Simulation summary

Within DFT (PBEsol), Zr5Sn3C (P63/mcm) is found to have a V/N of 20 Å^3/atom. As measured, it has a volume of 19.82 Å³/atom (diffraction).